HSE03 run on ordered Ga0.2Al0.8As (Imm2, #44), neutral As vacancy (V_As) (next to 4 Al), 30-atom cell (remark: doubtful) finished: total spin magnetic moment of the cell = 0.500 μ_B, maximum site-projected spin moment = 0.030 μ_B
PBEsol run on ordered Ge0.75Si0.25O2 (C2, #5), Bi substitutional on Ge (Bi_Ge) (site 2 of 2), 8.33% Bi finished: total spin magnetic moment of the cell = 1 μ_B, maximum site-projected spin moment = 0.212 μ_B
r2SCAN run on GaN (R-3m) finished: volume = 12 A^3/atom; vs observed: GaN (P63mc): volume = 11.52 Å³/atom (diffraction)
PBE0 run on HgS (P63mc, #186), As substitutional on S (As_S) (site 1 of 3), 1 in 18 (remark: doubtful: a missing or small moment may come from starting with too little spin, or none) finished: calculated energy separation between the highest filled and lowest empty states = 0.000 eV, total spin magnetic moment of the cell = 0.000 μ_B, maximum site-projected spin moment = 0.000 μ_B
PBE+D3(BJ) run on tetragonal BiOI (P4/nmm, #129), 2D form, 2 layers finished: avg. NN distance r_NN = 2.692 Å, geometric thickness (center to center of the outermost atoms) = 15.37 Å, average layer-to-layer distance = 9.183 Å
PBE run on MnNiZn2Te4 (Pmm2), P substituting for Te (next to 2 Mn and 2 Zn), under +2% of biaxial strain in the (001) plane ({001} on the underlying tetragonal axes), 6.25% P (remark: doubtful: the moment doesn't fit the electron count, so bands are partly filled on this k-mesh) finished: total spin magnetic moment of the cell = 12.69 μ_B, maximum site-projected spin moment = 4.021 μ_B
LDA run on NbSiC2(10-10) slab (P63mc, #186), 5.5 Å film finished: surface energy γ = 1.9 J/m2
PET-OMat-S (machine-learned potential) run on Y3Si2I (P-3m1) finished: volume = 28 A^3/atom
PBEsol run on AlP, (110) film, about 10 Å thick, with N for the outermost P finished: avg. NN distance r_NN = 2.111 Å, geometric thickness (center to center of the outermost atoms) = 6.539 Å, nearest-neighbor distance between a substituted site and the rest of the film = 1.871 Å
LDA run on ZrGeSb (P4/nmm, #129) finished: formation enthalpy = -0.7 eV/atom
r2SCAN+D4 run on Tl3Ga3Se5Te (Cm, #8) finished: volume = 29 A^3/atom
PBE run on ZrTi3Si3Ge (Pm, #6), neutral Ti vacancy (V_Ti) (site 1 of 3), 32-atom cell, from the pure elements (remark: doubtful: it includes the strain energy of another functional's geometry) finished: E_form = 3.0 eV
PBE+D3(BJ) run on ordered TaBr2.5Cl1.5 (Cm, #8) finished: average distance between Ta and its 6 nearest neighbours = 2.501 Å
PBEsol run on In2Ga2As3Sb (Pm) finished: bulk elastic modulus = 56 GPa
MS2 run on hcp Lu(0001) slab, 10.9 Å film (remark: doubtful: it includes the strain energy of another functional's geometry) finished: surface energy γ = 1.3 J/m2
r2SCAN+D3(BJ) run on ordered Sb2Se0.5Te2.5 (C2/m, #12) (remark: doubtful: the gap is so narrow that the bands may be crossed or inverted) finished: calculated minimum direct band gap = 0.132 eV
PBE run on In3GaO6 (R3), Ge substituting for Ga, 1 in 4 finished: calculated widest DOS gap near the Fermi level E_F = 0.928 eV, calculated energy separation between the highest filled and lowest empty states = 0.000 eV
WC run on β-Ga2O3(100) slab (C2/m, #12), 6.1 Å film finished: ionization potential = 7.1 eV
PET-MAD-S 1.6+D3(BJ) (machine-learned potential) run on Si2SeS3 (Cm) finished: Hill-averaged shear modulus G_H = 7.14 GPa, Young's modulus (Voigt–Reuss–Hill average) = 18.59 GPa, max. Γ phonon freq. (computed cell) = 605.8 cm-1, mixing energy relative to SiSe2 and SiS2 in the C2/c structure = 4.483 meV per atom, VRH Poisson's ratio = 0.303
r2SCAN+rVV10+SOC run on TeSe11 (C2) finished: orientationally averaged effective hole mass (harmonic average) = 0.408 m_0
LDA run on ZrTa2C3 (P-3m1, #164), neutral Ta on the Zr site (Ta_Zr), 24-atom cell, from the pure elements (remark: doubtful: it includes the strain energy of another functional's geometry) finished: E_form = 0.9 eV
r2SCAN+rVV10 run on CoFe, (11-20) surface slab, about 9 Å thick, with Mn for the outermost Fe (remark: doubtful: the cells may differ in a second way, such as a distortion that only some of them made, so their differences needn't come from the stated change) finished: magnetization M = 2.6 μ_B/atom
PBEsol run on Nb2Se3(010) slab (P21/m, #11), 6.9 Å film finished: electronic DOS in a window of about ±0.2 eV centered on the Fermi energy = 0.456 states/eV per atom
PET-OMat-S (machine-learned potential) run on Sc2AlB5N8 (Cm, #8) finished: formation enthalpy = -1.0 eV/atom
HSE06 run on ThSiO4 (I41/amd), (110) surface, 7.6 Å film finished: calculated minimum direct band gap = 5.672 eV
PBEsol run on LiPt (P-6m2, #187) finished: average band velocity magnitude at E_F = 8.685 10⁵ m/s
PBE run on ScAlZnO4 (R3m) finished: calculated band gap = 3.1 eV
PBE run on Ga2AlP3 (P3m1), (11-20) surface, 5.8 Å film finished: ionization potential = 5.5 eV
PBEsol run on Zr2Si (I4/mcm, #140), Ge substitutional on Si (Ge_Si), 1 in 8 finished: electronic DOS in a window of about ±0.4 eV centered on the Fermi energy = 0.569 states/eV per atom
PBEsol run on ordered NiP0.5As0.5(11-20) slab (P-6m2, #187), 5.2 Å film finished: electronic DOS in a window of about ±0.2 eV centered on the Fermi energy = 0.677 states/eV per atom
PBEsol run on M'-type LuTaO4 finished: ρ_calc = 10.07 g/cc, avg. NN distance r_NN = 1.966 Å, a-axis length = 5.028 Å, length of lattice vector b = 5.330 Å, unit-cell edge length c = 5.199 Å, cell angle beta (conventional cell) = 96.20 deg; vs observed: a = 5.237, b = 5.424, c = 5.058 Å (M'-type fergusonite, P2/a, ceramic, P2/a setting, powder XRD, on the paper's own axes); LuTaO4 (phase not stated): density = 9.75 g/cm³
revTPSS run on C40 NbSi2 (P6222, #180) finished: calculated band gap = 0.0 eV; vs observed: band gap = 0 eV (a metal, no gap)